Computed values

When FeCo4Al in P3m1 is calculated with r²SCAN+rVV10, the largest local moment is 2.98 μ_B, the magnetization is 1.67 T, the magnitude of the spin polarisation P at the Fermi energy is 56 % and the lowest energy among non-FM spin configurations, referenced to FM is 98 meV per magnetic atom.
We ran DFT-r2SCAN on MnSnB2O6 in R-3, No. 148 and found that its largest local moment is 4.29 μ_B, its magnetization is 0.00 T and its lowest energy among non-FM spin configurations, referenced to FM is -2 meV per magnetic atom. In experiments on it, the saturation moment per atom is 0.502 μB (powder, in a saturating field, 1.8 K, saturation magnetization in fields up to 14 T).
When NbSr2O4 in I4/mmm, No. 139 is calculated with r²SCAN+rVV10, the largest local moment is 0.31 μ_B, the magnetization is 0.00 T, the magnitude of the spin polarisation P at the Fermi energy is 0.00 % and the lowest energy among non-FM spin configurations, referenced to FM is -8 meV per magnetic atom.
We ran r²SCAN+U on WVMg2O6 in P1, No. 1 and found that its largest local moment is 1.54 μ_B, its magnetization is 0.33 T and its lowest energy among non-FM spin configurations, referenced to FM is 3 meV per magnetic atom.
We ran DFT-r2SCAN on ZrMnSi in Pnma and found that its largest local moment is 3.23 μ_B, its magnetization is 0.00 T, its magnitude of the spin polarisation P at the Fermi energy is 0.00 % and its lowest energy among non-FM spin configurations, referenced to FM is -71 meV per magnetic atom.
We ran DFT-r2SCAN on Zr3FeN in Cmcm and found that its largest local moment is 2.08 μ_B, its magnetization is 0.00 T, its magnitude of the spin polarisation P at the Fermi energy is 0.00 % and its lowest energy among non-FM spin configurations, referenced to FM is -72 meV per magnetic atom.
We ran DFT-r2SCAN on ZrGdB4 in P6/mmm, No. 191 and found that its largest local moment is 7.07 μ_B, its magnetization is 0.00 T, its magnitude of the spin polarisation P at the Fermi energy is 0.00 % and its lowest energy among non-FM spin configurations, referenced to FM is -14 meV per magnetic atom.
We ran r²SCAN+U on Fe3MnCa4O10 in P2_1/c, No. 14 and found that its largest local moment is 3.93 μ_B, its magnetization is 0.00 T and its lowest energy among non-FM spin configurations, referenced to FM is -132 meV per magnetic atom.
We ran r²SCAN+U on CuCaF4 in I4/mcm, No. 140 and found that its largest local moment is 0.79 μ_B, its magnetization is 0.00 T and its lowest energy among non-FM spin configurations, referenced to FM is -1 meV per magnetic atom.
We ran r²SCAN+U on V4Mn5O12 in C2/c, No. 15 (remark: the magnetic order is undecided) and found that its largest local moment is 4.10 μ_B, its magnetization is 0.00 T and its lowest energy among non-FM spin configurations, referenced to FM is -15.5 meV per magnetic atom.
When Fe20Mn3B6 in Fm-3m, No. 225 is calculated with DFT-r2SCAN, the largest local moment is 3.84 μ_B, the magnetization is 1.63 T, the magnitude of the spin polarisation P at the Fermi energy is 21 % and the lowest energy among non-FM spin configurations, referenced to FM is -18 meV per magnetic atom.
We ran DFT-r2SCAN on Pt2Pd3 in I4/mmm, No. 139 (remark: the magnetic order is undecided) and found that its largest local moment is 0.37 μ_B, its magnetization is 0.27 T, its magnitude of the spin polarisation P at the Fermi energy is 43 % and its lowest energy among non-FM spin configurations, referenced to FM is 3 meV per magnetic atom.